Task: estimate the r²SCAN result for CsYZnSe₃ (Cmcm, orthorhombic).
Answer: computed largest E_g near the Fermi energy 2.644 eV and computed HOMO-LUMO energy gap ΔE_HL 2.644 eV
When it is measured, the band gap is 2.29 eV ((001) face, optical).

Task: estimate the r²SCAN result for K₅RbBr₆ (Cm, monoclinic).
Answer: K_0 15 GPa